formula  symmetry  system  theory  remark  result  measured
Mg2BrI3  Pm  -3% uniaxial strain along [010]  HSE06+D3  -  theoretical minimum direct band gap 4.479 eV; strain energy per atom 4.679 meV per atom; tension-positive uniaxial stress -1.499 GPa  -
PNO  I212121  +2% biaxial strain in the (010) plane, other dimensions held  WC  -  theoretical minimum direct band gap 5.439 eV  -
AgZn<sub>2</sub>InSe<sub>4</sub>  I-42m, no. 121  -1.5% biaxial strain in the (001) plane  rMGGAC  -  theoretical minimum direct band gap 1.681 eV  -
InGaBP<sub>3</sub>  P6<sub>3</sub>mc, no. 186  -1% biaxial strain in the (0001) plane  sX-LDA  -  theoretical minimum direct band gap 0.283 eV  -
Hf2TiSiC4  P3m1  at 4 GPa  LDA  -  theoretical minimum direct band gap 0.947 eV  -
Cd<sub>3</sub>Zn<sub>2</sub>Se<sub>3</sub>STe  Cm, no. 8  +2% uniaxial strain along [010]  HSE12s  -  theoretical minimum direct band gap 1.498 eV; strain energy per atom 1.856 meV per atom; tension-positive uniaxial stress 1.099 GPa  -
1T-HfSe<sub>2</sub>  -  -  r2SCAN+rVV10  -  theoretical minimum direct band gap 1.781 eV  smallest direct gap 2.02 eV (1T, reflectivity)
OsSbS  P2<sub>1</sub>/c, no. 14  -  HSE06  -  theoretical minimum direct band gap 2.055 eV  band gap 1.2 eV (thermal gap, from data above 700 K, resistivity vs temperature)
Sn<sub>3</sub>SSe<sub>5</sub>  R3, no. 146  +3.6% shear strain between [1-100] and [11-20]  HSE06+D3(BJ)  -  theoretical minimum direct band gap 1.461 eV  unstrained Sn3SSe5 (alloy, P-3m1): optical gap 1.41 eV (300 K, piezoreflectance)
BaHfSb<sub>2</sub>O<sub>8</sub>  C2/m, no. 12  -  HSE06  -  theoretical minimum direct band gap 4.414 eV  -
BaSrS<sub>2</sub>O<sub>8</sub>  R-3, no. 148  at 5 GPa  PBEsol+D3  -  theoretical minimum direct band gap 6.311 eV  -
Hf<sub>2</sub>PtS<sub>6</sub>  P-3m1, no. 164  -  HSE06+D3  -  theoretical minimum direct band gap 2.244 eV  -
CdI2-type SiS<sub>2</sub>  P-3m1, no. 164  +1% uniaxial strain along [11-20], other dimensions held  BEEF-vdW  -  theoretical minimum direct band gap 2.086 eV  -
HfRuIrAl  F-43m, no. 216  -  PBEsol  doubtful: the gap is so narrow that the bands may be crossed or inverted  theoretical minimum direct band gap 0.093 eV  -
ZnIn<sub>2</sub>SnN<sub>4</sub>  I-4, no. 82  +6.75% shear strain between [100] and [001]  HSE06  -  theoretical minimum direct band gap 0.667 eV; strain energy per atom 20.63 meV per atom; tangential stress 6.958 GPa  -
In<sub>2</sub>Ga<sub>6</sub>Se<sub>7</sub>S  P3m1, no. 156  +1% biaxial strain in the (0001) plane, other dimensions held  CAM-B3LYP  -  theoretical minimum direct band gap 3.750 eV  -
Ag<sub>2</sub>InBS<sub>4</sub>  I-4, no. 82  +2% biaxial strain in the (001) plane  GW (G₀W₀@HSE06)  -  theoretical minimum direct band gap 2.651 eV  -
CaZn3Te4  P-4m2  -  DD-r2SCANH  -  theoretical minimum direct band gap 2.551 eV  -
Mg<sub>4</sub>S<sub>2</sub>SeTe  Cm, no. 8  -  TPSSh  -  theoretical minimum direct band gap 2.860 eV  -
Ga<sub>2</sub>Al<sub>5</sub>As<sub>5</sub>Sb<sub>2</sub>  R3m, no. 160  -  vdW-DF-cx  -  theoretical minimum direct band gap 0.550 eV  -
2H-Si  -  +1.5% shear strain between [1-100] and [0001]  r2SCANh  -  theoretical minimum direct band gap 1.825 eV; strain energy per atom 0.777 meV per atom; tangential stress 0.826 GPa  unstrained Si (crystalline silicon, Fd-3m): smallest direct gap 3.35 eV (E0' transition)
GeS  Cmcm  -  HSE06  -  theoretical minimum direct band gap 0.724 eV  GeS (Pnma): smallest direct gap 1.7 eV (single crystal, 20 K, photoreflectance)
Ga<sub>3</sub>Al<sub>3</sub>B<sub>2</sub>As<sub>8</sub>  R3m, no. 160  on the lattice of Ga3Al3B2P8  HSE06  -  theoretical minimum direct band gap 1.029 eV  -
Al2Te3  I41md  -  HSE06  -  theoretical minimum direct band gap 2.625 eV  Al2Te3 (wurtzite, P63mc): optical gap 2.2 eV (300 K)
ordered Cd<sub>0.6</sub>Hg<sub>0.4</sub>Se  I-4m2, no. 119  +2% uniaxial strain along [100], other dimensions held  HSE06  -  theoretical minimum direct band gap 0.643 eV; strain energy per atom 2.782 meV per atom; tension-positive uniaxial stress 1.512 GPa  -
TlInSeCl<sub>6</sub>  I-4, no. 82  -0.8% uniaxial strain along [001]  evGW@r2SCAN  -  theoretical minimum direct band gap 4.636 eV  -
AgGa<sub>3</sub>As<sub>2</sub>Se<sub>2</sub>  P-4m2, no. 115  on the lattice of AgAl3As2Se2  r2SCAN0  -  theoretical minimum direct band gap 1.829 eV  -
TlHSiF<sub>6</sub>  P1, no. 1  -  HSE06  -  theoretical minimum direct band gap 7.127 eV  -
Sr4Zr3PbO12  Im-3m  on the lattice of Ba4Zr3PbO12  evGW0@PBEsol  -  theoretical minimum direct band gap 3.706 eV  -
Rb<sub>2</sub>NaZrOF<sub>5</sub>  I4mm, no. 107  -  HSE06  -  theoretical minimum direct band gap 6.867 eV  -
In8PAs6Sb  R3m  -  PBEsol0  -  theoretical minimum direct band gap 0.170 eV  -
AgSnGaF6  P3  -1.5% biaxial strain in the (0001) plane  LDA  -  theoretical minimum direct band gap 3.575 eV  -